intermetallic WPd₃ in I4/mmm, #139 (at the lattice parameters of NbPd₃) was studied in DFT (PBEsol), where its lowest zone-centre optic mode frequency (negative when imaginary) equals 109.0 1/cm.
Within PET-OMAD-S (machine-learned potential), ordered Si₀.₅Ge₀.₅ in Fmmm, #69 (remark: without LO-TO splitting) is found to have a highest Γ-point phonon frequency of 482 1/cm. Experiment gives Si0.5Ge0.5 (diamond-type random alloy, Fd-3m) a highest zone-centre phonon of 490 cm⁻¹ (film, 300 K, Raman scattering).
scandium indium gallium nitride (Sc₃InGa₂N₆) in P3m1, #156 was studied in DFT (r2SCAN), where its formation enthalpy equals -1.10 eV/atom.
intermetallic NiAu in P4/nmm, #129 (8 GPa) was studied in DFT (r2SCAN), where its magnetic moment per atom equals 0.30 Bohr magnetons per atom.
AlB₂N₃ in P3m1, #156 (ε = +1% along [112̄0], all other strain components zero) was studied in M06-2X, where its calculated minimum direct energy gap equals 8.776 eV.
Within SevenNet-0 (machine-learned potential), intermetallic Mg₂YRu₂ in I4/mmm, #139 is found to have a formation enthalpy of -0.15 eV/atom.
SrY3Zn2 in P4/mmm (on the lattice of SrCa3Zn2) was studied in HSE03+SOC, where its calculated band-gap energy equals 0.00 eV.
Within DFT (r2SCAN), Ge₂C₃ in I4̄m2, #119 is found to have a volume per atom of 10.6 Å^3/atom.
In2Ga2AlAs5 in Imm2 was studied in DFT (r2SCAN) (remark: doubtful), where its total (electronic + ionic) dielectric constant equals 13.7.
Within MACE-MPA-0 (machine-learned potential), barium aluminum selenide (BaAl₂Se₄) in I4/m, #87 (at the lattice parameters of BaFe₂Se₄) (remark: without LO-TO splitting) is found to have a highest Γ-point phonon frequency of 574 1/cm.
Within HISS, intermetallic Ti₆Hf₂NbIn₃ in Cmmm, #65 is found to have a volume per atom of 19.0 Å^3/atom.
WGe2 in I4/mmm (-1% uniaxial strain along [110]) was studied in optB88-vdW (remark: without LO-TO splitting), where its highest Γ-point phonon frequency equals 250 1/cm.
VY₄P₂Se in P2/m, #10 was studied in hybrid DFT (HSE06), where its magnetic moment per atom equals 0.54 Bohr magnetons per atom.
Within DFT (PBEsol), intermetallic PtAu₂Zn₃ in P4/mmm, #123 is found to have a volume per atom of 14.9 Å^3/atom.
Within DFT (r2SCAN), magnesium beryllium zinc sulfide (Mg₂BeZnS₄) in R3m, #160 is found to have a lowest zone-centre optic mode frequency (negative when imaginary) of 31.81 1/cm, an orientation-averaged phonon thermal conductivity at 300 K of 8.668 W/m-K, a κ_L perpendicular to c at 300 K of 10.48 W/m-K and an average κ_L at 300 K (isotopically pure) of 8.947 W/m-K.
Within OFR2, ordered BaHf₀.₅Zr₀.₅N₂ in I4̄, #82 is found to have a hole eff. mass (directional harmonic avg.) of 0.866 m0 and an energy relative to the composition-weighted average of BaZrN₂ and BaHfN₂ in their I4̄2d forms of 0.587 meV per atom.
calcium gold palladium germanide (CaAuPdGe₂) in I4̄m2, #119 was studied in HISS+SOC, where its D(E) averaged from about 0.2 eV below to about 0.2 eV above E_F equals 0.326 states/eV per atom.
Within hybrid DFT (HSE06), RbPSe₃ in Immm, #71 is found to have a calculated minimum direct energy gap of 1.588 eV.
Within WC, iron silicide (FeSi) in Pm3̄m, #221 (+2% isotropic strain within the (111) plane) (remark: without LO-TO splitting) is found to have a highest Γ-point phonon frequency of 373 1/cm. When unstrained FeSi (cubic B20, P213) is measured, the highest zone-centre phonon is 436 cm⁻¹ (Raman scattering).
ordered Mo₀.₅W₀.₅Rh₂Cu in Cmmm, #65 was studied in DFT (LDA), where its D(E) averaged from about 0.4 eV below to about 0.4 eV above E_F equals 0.575 states/eV per atom.
Within PET-OMat-S (machine-learned potential), intermetallic Pd₅In in Cmmm, #65 (remark: without LO-TO splitting) is found to have a highest Γ-point phonon frequency of 192 1/cm.
ordered Cd₀.₂₅Zn₀.₇₅S in Amm2, #38 (+0.8% isotropic strain within the (001) plane) was studied in hybrid DFT (HSE06), where its calculated minimum direct energy gap equals 2.829 eV. Experimentally, Cd0.25Zn0.75S (alloy, P63mc) has a band gap of 3.2 eV (film, optical absorption).
Ca₂N₂S in C2/c, #15 (ε_[010] = +0.8%, uniaxial) was studied in SevenNet-l3i5 (machine-learned potential), where its lowest zone-centre optic mode frequency (negative when imaginary) equals 112.3 1/cm.
CsRbTeF4Br2 in I-4m2 was studied in DFT (PBEsol), where its total (electronic + ionic) dielectric constant equals 7.2.